Computed values

Compound	Space group	System	lab value	Functional	Remark	Result
ZrHf2Se4Te2	C2/m	Sb at the Se position (Sb_Se) (next to 2 Hf and 1 Zr), Sb doping level: 25%	-	PBE+D3(BJ)	-	density of states within about 0.4 eV of the Fermi level 0.366 states/eV per atom
W2Ta2CN3	Cmm2	neutral N-site vacancy (V_N) (next to 4 Ta and 2 W), 32-atom simulation cell, with respect to the elemental phases	-	LDA	-	defect formation energy 4.3 eV
MnLi2O2	P-3m1	-	-	revPBE	-	calculated widest gap near the Fermi level 1.123 eV; calculated gap between filled and empty levels 1.123 eV
Bi2Se2S	Pnma	-	-	PET-OMat-S (machine-learned potential)	-	volume 30 Å³/atom
CrPSe4	C2/m	free-standing 2D crystal, number of layers: 1	-	LDA	-	largest spin moment on one atom 3.050 μB
PdRbCsCl6	F-43m	-	-	PET-OMAD-S+D3(BJ) (machine-learned potential)	-	volume 26 Å³/atom
CuBaO2	Cmcm	(0 0 1) slab, 6.0 Å slab	-	PBEsol	-	work function 3.1 eV
YIn3O6	Pm	-	-	r2SCAN	-	mean distance from Y to its 6 nearest neighbours 2.325 Å; mean distance from In to its 6 nearest neighbours 2.238 Å
AlSe	C2/m	sheet, 1 layer	-	r2SCAN+D3(BJ)	-	hole mass (harmonic mean over directions) 0.754 m_e
In3Ag2	P-3m1	(0001) slab, 17.5 Å slab	-	r2SCAN+D4	doubtful: it includes the strain energy of another functional's geometry	surface energy 0.6 J/m2
InAs	I-4m2	-	InAs (F-43m): volume = 27.79 Å³/atom (diffraction)	PBE	-	volume 23 Å³/atom
MoNbTe4	P-6m2	neutral Te-site vacancy (V_Te) (next to 3 Nb), simulation box of 24 atoms	-	optB88-vdW	-	density of states within about 0.4 eV of the Fermi level 0.312 states/eV per atom